Calculated properties

formula, symmetry, case, lab value, method, remark, result
Ga2ScAlO6, P4/mmm, -, -, LAK, -, calculated band gap 0.00 eV
Ga3AlO6, Cm, +2.25% shear strain between [100] and [010], -, DFT (PBEsol), -, mean electron effective mass 0.27 m_e
ZnHgSeTe, Pmm2, "+1% biaxial strain in the (100) plane, other dimensions held", -, SevenNet-0 (machine-learned potential), without LO-TO splitting, highest zone-center phonon frequency 153 cm-1
AlBN2, P3m1, "biaxial ε∥ = +3%, (0001) plane", -, DFT (PBEsol), -, volume 8.6 Å³/atom
CuAu-ordered In0.5Ga0.5Sb, P-4m2, -, -, r²SCAN+D3(BJ), -, volume 31.4 Å³/atom
ScCu2GaO4 (scandium copper gallium oxide), P-3m1, -, -, DFT (PBEsol), -, lattice constant a 3.092 Å; lattice constant c 11.39 Å; density 5.383 g/cm³; mean distance to the nearest neighbour 1.884 Å
Al2ZnO4 spinel, Fd-3m, -, volume = 9.44 Å³/atom (diffraction), MACE-MPA-0 (machine-learned potential), -, volume 9.8 Å³/atom
TiO2-II, Pbcn, -, "TiO2 (anatase, I41/amd): smallest direct gap = 3.5 eV", DFT (LDA), -, calculated smallest direct gap 2.681 eV
SbB5P6, Amm2, -, -, rev-vdW-DF2, -, density of states within about 0.4 eV of the Fermi level 0.297 states/eV per atom
Li4CrMn3O8 (lithium chromium manganese oxide), P-1, -, -, PBE+U, -, net magnetic moment 0.06 μB/atom
Co-Ag compound CoAg, Fdd2, -, -, DFT (PBEsol), doubtful: it includes the strain energy of another functional's geometry, formation energy 0.45 eV/atom
Ni4SiGe3, Pm, +2% biaxial strain in the (001) plane, -, DFT (PBE), -, longest distance from Ge to its first shell of neighbours 2.903 Å; strain normal to the (001) plane -2.180 %
NbWMoSi6 (niobium tungsten molybdenum silicide), Fmm2, "biaxial ε∥ = -0.8%, (001) plane", -, DFT (PBEsol), -, lattice constant a 4.515 Å; lattice constant b 7.867 Å; lattice constant c 13.69 Å; density 7.394 g/cm³; mean distance to the nearest neighbour 2.608 Å; shortest distance from Si to its first shell of neighbours 2.606 Å
Sc3In3GaN7 (scandium indium gallium nitride), R3m, -, -, DFT (PBEsol), -, lattice constant a 3.200 Å; lattice constant c 54.63 Å; density 6.655 g/cm³; mean distance to the nearest neighbour 2.242 Å; shortest distance from Ga to its first shell of neighbours 2.180 Å; longest distance from Ga to its first shell of neighbours 2.183 Å
Pd-Fe-Pt-Ni compound PdFePt3Ni3, P-4m2, -, -, DFT (PBE), -, volume 13.5 Å³/atom
Pt-Ni-Cu-Al compound PtNi6CuAl8, Pmmm, -, -, PET-OMat-S (machine-learned potential), -, shear modulus (Hill average) 62.80 GPa; Young's modulus (Hill average) 166.0 GPa
NaAl2NbO6 (sodium aluminum niobium oxide), P4mm, -, -, SevenNet-l3i5 (machine-learned potential), -, lowest optical phonon at the zone centre (negative if imaginary) -92.11 cm⁻¹
GeO2, C2221, -, "GeO2 (α, tetragonal, P42/mnm): density = 6.239 g/cm³ (293 K)", DFT (PBEsol), -, density 3.539 g/cm³; mean distance to the nearest neighbour 1.741 Å; lattice constant a 5.034 Å; lattice constant b 9.021 Å; lattice constant c 8.648 Å; mean distance from the Ge site to its 4 nearest neighbours 1.748 Å
Mg-Cu-Sn compound MgCu4Sn, F-43m, -, -, DFT (PBEsol), doubtful, density of states within about 0.2 eV of the Fermi level 0.142 states/eV per atom
SbO2, Fm-3m, -, -, DFT (PBE), doubtful: it includes the strain energy of another functional's geometry, energy relative to the C2/c structure 250.2 meV/atom
In5Al3P8, R3m, R3m order with 25% unlike pairs, -, DFT (PBEsol), -, hole mass (harmonic mean over directions) 0.254 m_e
1T-SnSe2, -, -, -, PBE+D3(BJ), -, elastic constant C33 31.36 GPa; elastic constant C44 10.93 GPa; Poisson's ratio (Hill average) 0.261
Y3Ga2Al3N8 (yttrium gallium aluminum nitride), Cm, -, -, PET-OMAD-S (machine-learned potential), -, volume 10.9 Å³/atom
Pd2NiSi6, P-3m1, on the lattice of Co2NiSi6, -, LAK, -, density of states within about 0.2 eV of the Fermi level 0.252 states/eV per atom